Computed values

tetragonal potassium niobate, uniaxial strain ∥ [001]: +2%, transverse dimensions constant by HLE16 → calculated lowest direct bandgap 2.411 eV
BeZnTe$_{2}$ (Pmc2$_{1}$) by HSEsol → calculated lowest direct bandgap 2.652 eV, directionally averaged hole effective mass (harmonic mean) 0.339 mₑ
MgNa$_{2}$SnSSe$_{3}$ (Cm), keeping the MgAg$_{2}$SnSSe$_{3}$ lattice by PBEsol → calculated lowest direct bandgap 1.442 eV
YRhTe (F-43m), -0.8% biaxial strain in the (111) plane by mBJ → calculated lowest direct bandgap 0.794 eV
B$_{2}$NP (Pmc2$_{1}$), under biaxial strain of +3.6% in the (001) plane by rSCAN → calculated lowest direct bandgap 1.113 eV
rhombohedral boron nitride, under biaxial strain of -1% in the (0001) plane by LDA → calculated lowest direct bandgap 4.675 eV; vs experiment: BN (hexagonal (layered), P63/mmc): smallest direct gap 6.42 eV (film, 300 K, photocurrent excitation spectroscopy)
Ba2BeN2 (I4/mmm), -0.75% uniaxial strain along [100] by evGW0@r²SCAN → calculated lowest direct bandgap 1.747 eV
HgPb$_{3}$STe$_{3}$ (R3m) by rev-vdW-DF2 → calculated lowest direct bandgap 0.773 eV
FrRbAg2Te2 (P-3m1) by HISS → calculated lowest direct bandgap 1.536 eV
NaCaAt$_{3}$ (P6$_{3}$/mmc) by r2SCAN → calculated lowest direct bandgap 2.227 eV
Ag2HgSnS4 (I-42m) by HSE06 → calculated lowest direct bandgap 1.043 eV; vs experiment: Ag2HgSnS4 (wurtzite-stannite, Pmn21): band gap 1.32 eV
magnesium metaphosphate (MgP$_{2}$O$_{6}$) (P-31m), keeping the MgAs$_{2}$O$_{6}$ lattice by r2SCAN → calculated lowest direct bandgap 4.604 eV
Ga3AlPAs3 (Pmm2), +0.75% uniaxial strain along [010] by HSE06 → calculated lowest direct bandgap 1.831 eV
Pb2Mg2S3Se (Pmm2) by GW (G0W0 from r²SCAN) → calculated lowest direct bandgap 1.723 eV
Rb4KH5 (R-3m), -3% biaxial strain in the (0001) plane by BEEF-vdW → calculated lowest direct bandgap 3.201 eV
MgHg$_{3}$Te$_{4}$ (I-42m) by r2SCAN → calculated lowest direct bandgap 0.368 eV